formula	symmetry	system	method	remark	calculated band gap [eV]	experiment
Pb2NbO2(SeO3)2Cl	P2_1, No. 4	r²SCAN-relaxed geometry	mBJ	-	3.0	Pb2NbO2(SeO3)2Cl (monoclinic): band gap 3.67 eV
Ba2In2Se5	Pbca, No. 61	at the r2SCAN+rVV10 geometry	G0W0 from r²SCAN	-	2.8	-
ilmenite NaBiO3	R-3, No. 148	r²SCAN-relaxed geometry	r²SCANh	-	2.5	optical gap 2.6 eV (at an unstated temperature)
LiCu3TiS4	P-43m, No. 215	r²SCAN-relaxed geometry	HLE17	-	1.7	band gap 2.23 eV (powder, diffuse reflectance)
Ce2O3	P-3m1, No. 164	based on the r²SCAN + U crystal structure	hybrid DFT (HSE06)	-	3.0	band gap 2.4 eV (optical measurement)
Cs2AgBiCl6 double perovskite	-	at the r2SCAN+rVV10 geometry	r²SCAN0	-	3.7	optical gap 2.61 eV (UV-vis absorption)
post-perovskite CaPtO3	-	-	DFT (r2SCAN)	-	1.7	-
orthorhombic SrPbO3	Pnma	on the r2SCAN structure	hybrid DFT (HSE06)	-	1.5	band gap 1.76 eV (optical)
xenotime YPO4	-	-	LAK	-	6.5	optical gap 8.55 eV (powder, 7 K, exciton peak in VUV luminescence excitation spectrum)
K2CuIn3Se6	C2/c, No. 15	at the r2SCAN+rVV10 geometry	hybrid DFT (HSE06)	-	1.8	-
cubic ZrW2O8	P2_13, No. 198	-	HSE06+D3	D3 may have made this false	5.3	band gap 4.0 eV
Co3S4	Fd-3m, No. 227	-	DFT-PBE	-	0.0	-
Li2PbGeS4	I-42m, No. 121	r²SCAN-relaxed geometry	LC-ωPBE	-	7.6	band gap 2.41 eV (tetragonal)
livingstonite HgSb4S8	-	at the r2SCAN+rVV10 geometry	G0W0 from HSE06	-	1.9	band gap 1.68 eV (powder, diffuse reflectance absorption edge)
cotunnite-type SnCl2	Pnma	on the r2SCAN+rVV10 structure	G0W0 from r²SCAN	-	4.8	band gap 3.9 eV (300 K, diffuse reflectance)
K2EuSiSe5	P2_1/c, No. 14	-	hybrid DFT (HSE06)	-	2.2	band gap 2.0 eV (monoclinic)
K2FeGe3Se8	P2_1, No. 4	-	PBE+U	-	1.3	band gap 1.95 eV (monoclinic)
Ag2WO4	Pnn2	-	hybrid DFT (HSE06)	-	3.3	optical gap 3.22 eV (at an unstated temperature, on a commercial sample)
rhombohedral Bi2Te3	R-3m	on the r2SCAN+rVV10 structure	DD-RSH-CAM	without spin–orbit coupling, which may invert its bands	0.7	band gap 0.13 eV (trigonal)
triclinic CuWO4	-	-	r²SCAN+rVV10	-	1.1	band gap 2.25 eV
defect chalcopyrite ZnGa2Se4	I-4	-	vdW-DF2	-	0.9	band gap 2.2 eV (defect chalcopyrite, 298 K, approximate)
AuSe	C2/m, No. 12	-	HSE06, corrected for spin-orbit coupling	-	0.9	band gap 0.7 eV (β, bulk)
hexagonal LiIO3	-	-	r²SCAN, corrected for spin-orbit coupling	-	4.2	band gap 4.37 eV (298 K)
Ba4Ru3O10	Cmce	-	rVV10	-	0.2	-
orthorhombic Ag2SO4	-	-	BLYP	-	1.3	band gap 3.86 eV (orthorhombic, powder, 300 K, UV-vis-NIR diffuse reflectance)
Ruddlesden–Popper Sr3Ti2O7	I4/mmm	-	HSEsol	-	3.5	band gap 3.2 eV (layered perovskite)
wolframite-type MnMoO4	P2/c	-	HSE06+D3	D3 may have made this false	2.7	-
CoFe2O4	Imma	-	r²SCAN0	-	3.4	-
La3CuGeSe7	P6_3, No. 173	-	DFT-PBEsol	-	1.1	band gap 2.0 eV (hexagonal, approximate value)
monoclinic LaVO4	-	-	DFT-PBEsol	-	3.5	band gap 3.5 eV (monoclinic monazite, powder)
Na3Sn2ClF6	R-3c, No. 167	-	PBE0	-	5.1	band gap 3.88 eV (UV-vis-NIR diffuse reflectance)
NaCeP2Se6	P21/c	on the r2SCAN+rVV10 structure	CAM-B3LYP	-	5.7	-